DFT results

Mg-Ti-Pd compound MgTiPd2 [Fm-3m]; rVV10; density of states within about 0.2 eV of the Fermi energy 0.907 states/eV per atom; mean magnitude of the group velocity on the Fermi surface 3.609 10⁵ m/s
SbGa3Se4TeS [Cm]; PBEsol; ΔE_f -0.37 eV per atom
Y-Zn-Al compound Y2ZnAl3 [P3m1], using the Y2ZnGa3 cell parameters; r2SCAN+SOC; density of states within about 0.2 eV of the Fermi energy 0.471 states/eV per atom
cobalt platinum bromide (CoPtBr6) [R-3]; PBEsol; lowest q = 0 optical phonon frequency ν_opt (minus sign if imaginary) 57.51 1/cm
magnesium lead tin sulfide (MgPb3SnS5) [R3m], uniaxial strain ε = -3.6% along [0001]; r2SCAN; E(ε) − E(0) 6.526 meV atom⁻¹; uniaxial normal stress (compression negative) -2.284 GPa
calcium bismuth tin oxide (CaBi2SnO6) [R3], under uniaxial strain of +1% in the [11-20] direction, other dimensions fixed; MACE-MPA-0 (machine-learned potential); E(ε) − E(0) 0.640 meV atom⁻¹; uniaxial normal stress (compression negative) 1.328 GPa
WSCl4 [P-1], at 1 GPa; r2SCAN+D3(BJ); largest S–ligand distance in the first coordination shell 2.081 Å; relative volume change -6.819 %
YbNi2Si2 [I4/mmm]; PBEsol; V/N 14.4 A^3/atom
pyrite-type zinc peroxide, +3% (001) biaxial strain, out-of-plane dimension fixed; r2SCAN; lowest q = 0 optical phonon frequency ν_opt (minus sign if imaginary) 123.3 1/cm
nickel platinum antimonide (NiPtSb2) [P-3m1]; HISS; V/N 18.4 A^3/atom
cubic magnesium silicide, +2% (111) biaxial strain, out-of-plane dimension fixed; r2SCAN; E(ε) − E(0) 7.602 meV atom⁻¹; average in-plane stress (tensile positive) 2.755 GPa
Mg-Co-Zn-Cu compound Mg2CoZn2Cu [C2/m]; r2SCAN; ΔE_f -0.09 eV per atom
CoIrAg [I4mm]; BEEF-vdW; density of states within about 0.2 eV of the Fermi energy 1.122 states/eV per atom; mean magnitude of the group velocity on the Fermi surface 3.005 10⁵ m/s; spin polarization around the Fermi energy -21.44 %; largest atomic spin magnetic moment 1.735 μ_B
cerium tin oxide (CeSnO4) [P4/mmm]; rev-vdW-DF2; lowest q = 0 optical phonon frequency ν_opt (minus sign if imaginary) -214.4 1/cm
Ti2Cu [I4/mmm]; r2SCAN; density of states within about 0.2 eV of the Fermi energy 0.469 states/eV per atom; mean magnitude of the group velocity on the Fermi surface 3.609 10⁵ m/s; directionally averaged bare plasma frequency 3.541 eV; in-plane Drude plasma frequency 3.680 eV; intraband plasma frequency ω_p (E ∥ c) 3.246 eV; directionally averaged resistivity–mean free path product 16.87 10⁻¹⁶ Ω m²
FeRh4Ge3 [P4/mmm]; HSE06; net magnetic moment μ 0.54 μB/atom
sodium lithium actinium phosphide (NaLi2AcP2) [P-3m1], -4.5% (0001) biaxial strain, out-of-plane dimension fixed; SCAN+rVV10; E(ε) − E(0) 40.72 meV atom⁻¹; average in-plane stress (tensile positive) -8.264 GPa
SnSi3CGe3 [Pmm2]; GFN1-xTB (tight binding) (remark: without LO-TO splitting); highest-frequency Γ mode without LO–TO splitting 736 1/cm
BaMgAsH [P4/nmm]; LDA; ΔE_f -0.97 eV per atom
AuCd-type MoIr, uniaxial strain ε = -2% along [001]; HSE06; density of states within about 0.2 eV of the Fermi energy 0.500 states/eV per atom; mean magnitude of the group velocity on the Fermi surface 6.966 10⁵ m/s; uniaxial normal stress (compression negative) -11.56 GPa
lanthanum nickel copper silicide (LaNiCuSi2) [I-4m2]; PBEsol; density of states within about 0.2 eV of the Fermi energy 0.438 states/eV per atom; directionally averaged bare plasma frequency 5.080 eV; in-plane Drude plasma frequency 4.712 eV; intraband plasma frequency ω_p (E ∥ c) 5.747 eV; directionally averaged resistivity–mean free path product 11.96 10⁻¹⁶ Ω m²; ρλ perpendicular to the c-axis 13.66 10⁻¹⁶ Ω m²
RhPd2Sn [P4/mmm], on the lattice of RhNi2Sn; WC; density of states within about 0.2 eV of the Fermi energy 0.814 states/eV per atom; mean magnitude of the group velocity on the Fermi surface 3.256 10⁵ m/s
wurtzite zinc telluride, +1.2% (0001) biaxial strain; r2SCAN0; calculated band gap E_g 3.20 eV; vs experiment: ZnTe (P63mc): band gap 2.3 eV (nanostructure, micro-photoluminescence of single nanowires at room temperature)
francium potassium chloride (FrKCl2) [R-3m]; PET-MAD-S 1.6+D3(BJ) (machine-learned potential); V/N 37.3 A^3/atom